GeSiO4 [Cmmm] (on the lattice of HfSiO4) was studied in PBE, where its calculated smallest direct gap equals 0.741 eV. Within r2SCAN, a sheet of HfSe2 (on the lattice of HfS2) is found to have an electron affinity of 5.01 eV. Within WC, CoCu [P-6m2] (+1.6% biaxial strain in the (10-10) plane) is found to have a magnetic moment of 0.81 μB per atom. In experiments on unstrained BaTiO3 (Pm-3m), the band gap is 3.41 eV (thermal gap from high-temperature equilibrium conductivity (above 600 C), conductivity minimum vs PO2). Within HSE06, cubic perovskite barium titanium oxide (biaxial ε∥ = +1.5%, (110) plane) is found to have a calculated band gap of 2.89 eV. trigonal AuCrTe2 [P-3m1, No. 164] was studied in PBEsol, where its magnetic moment equals 0.80 μB per atom. rhombohedral Hg5S3Se2 [R3m, No. 160] (biaxial ε∥ = +1%, (0001) plane) was studied in PBEsol, where its strain normal to the (0001) plane equals -0.902 %. In experiments on K2Te (Fm-3m) at ambient pressure, the volume is 46.50 Å³/atom (diffraction). K2Te [Fm-3m] (at 4 GPa) was studied in PET-OMAD-S (machine-learned potential), where its volume equals 36.5 Å³ per atom. Within PBEsol, a sheet of ZrTe2 (+1.5% biaxial strain in its plane) is found to have a mean distance to the nearest neighbour of 2.890 Å, a height between the outermost atoms of 3.575 Å, a shortest distance from Zr to its first shell of neighbours of 2.890 Å and a longest distance from Zr to its first shell of neighbours of 2.890 Å. ZrTiNi2Si4 [Pm] (+1.5% biaxial strain in the (010) plane) was studied in LDA, where its density of states within about 0.2 eV of the Fermi level equals 0.338 states/eV per atom, its energy relative to the unstrained cell equals 4.444 meV/atom and its mean in-plane stress, positive in tension equals 3.647 GPa. Experimentally, NiO (Fm-3m) has a volume of 9.12 Å³/atom (diffraction). Within LDA, rock-salt nickel monoxide (remark: not the ground state; doubtful) is found to have a volume of 8.3 Å³ per atom. Within SevenNet-0 (machine-learned potential), Cd2HgS3 [I-4m2] is found to have a volume of 26.6 Å³ per atom. As measured, unstrained Zr2Ni (I4/mcm) has a band gap of 0 eV (a metal, no gap). Within r2SCAN, CuAl2-type Zr2Ni (biaxial ε∥ = +1.5%, (100) plane) is found to have a calculated band gap of 0.00 eV. trigonal Ga3AlN3P [P3m1, No. 156] was studied in PBE, where its density equals 4.751 g/cm³, its mean distance to the nearest neighbour equals 2.019 Å, its lattice constant a equals 3.343 Å, its lattice constant c equals 11.16 Å and its mean distance from the P site to its 4 nearest neighbours equals 2.275 Å. Within PBE, B2 TaRu (remark: doubtful: the cell is unstable against strain in DFT) is found to have an elastic constant C11 of 123.5 GPa, an elastic constant C12 of 318.5 GPa and an elastic constant C44 of 84.08 GPa. In the lab, ScS (Fm-3m) shows a formation enthalpy of -413 kJ/mol (powder, 298 K, mass-loss Knudsen effusion). rock-salt scandium monosulphide was studied in WC, where its formation energy equals -2.02 eV per atom. As measured, AlF3 (R-3c) has a band gap of 11.0 eV (approximate value). alpha-aluminum trifluoride was studied in PBE, where its calculated band gap equals 7.55 eV. 4H-copper [P6_3/mmc, No. 194] was studied in PBEsol, where its lowest optical phonon at the zone centre (negative if imaginary) equals 78.94 cm⁻¹. Measurements on unstrained Si (phase not stated) find a smallest direct gap of 3.4 eV (4 K). Within LDA, hexagonal diamond Si [P63/mmc] (+1.6% uniaxial strain along [0001]) is found to have a calculated smallest direct gap of 1.134 eV. monoclinic GeSi3 [Cm, No. 8] was studied in GFN1-xTB (tight binding), where its volume equals 22.5 Å³ per atom. Within LDA, VPtSe4 [P2/m] is found to have a density of states within about 0.2 eV of the Fermi level of 0.509 states/eV per atom, a spin polarisation near the Fermi level of 64.63 % and a largest spin moment on one atom of 1.184 μB. trigonal YIn3Ga2N6 [P3m1, No. 156] was studied in PBEsol, where its calculated smallest direct gap equals 0.816 eV. Zr2GeSiO8 [P-4m2] (-1.5% biaxial strain in the (100) plane) was studied in LDA (remark: doubtful), where its hole mass (harmonic mean over directions) equals 2.518 m_e. As measured, unstrained ScNbO4 (monoclinic wolframite-type, P2/c) has a band gap of 4.8 eV (powder, UV-vis diffuse reflectance). Within HSEsol, wolframite-type ScNbO4 [P2/c] (+1% biaxial strain in the (001) plane) is found to have a calculated smallest direct gap of 5.015 eV. Experiment gives AgCl (Fm-3m) a shear modulus of 7.1 GPa, a Young's modulus of 20 GPa, a C11 of 60.1 GPa (single crystal, 293 K, ultrasonic), a C12 of 36 GPa (single crystal, 298 K) and a C44 of 6.22 GPa (cubic, single crystal, 298 K). Within LAK, B1 silver(I) chloride is found to have a shear modulus (Hill average) of 8.49 GPa, a Young's modulus (Hill average) of 24.01 GPa, an elastic constant C11 of 62.93 GPa, an elastic constant C12 of 37.73 GPa and an elastic constant C44 of 6.49 GPa.